LAK run on NiCsCl3 (P63/mmc) finished: maximum local spin moment = 1.604 μB; vs experiment: ordered moment = 1.1 μB (for Ni, neutron diffraction)
r2SCAN+rVV10 run on Bi2MnSe2Te2 (P1) finished: maximum local spin moment = 4.341 μB
SCAN run on α-Si3N4 (P31c), Bi(Si) (site 2 of 2), on 1 of 12 sublattice sites finished: maximum local spin moment = 0.190 μB
rev-vdW-DF2 run on MnCdCl4 (C2/m), two-dimensional crystal, 1-layer slab finished: maximum local spin moment = 4.437 μB
rev-vdW-DF2 run on NiPbI4 (C2/m), two-dimensional crystal, 2-layer finished: maximum local spin moment = 1.246 μB
DFT (PBEsol) run on Cd2BaSb2, film with its surfaces parallel to the (10-11) planes, around 7 Å in thickness, indices relative to the ordered structure's axes, outermost Ba exchanged for Eu finished: maximum local spin moment = 6.641 μB
LDA+U run on H2FeO2 (P-3m1), sheet, 5 layers finished: maximum local spin moment = 3.588 μB
DFT (PBE) run on MnMg4O5 (R-3m), neutral v(Mg) (site 1 of 2), 40-atom simulation cell (remark: doubtful) finished: maximum local spin moment = 4.375 μB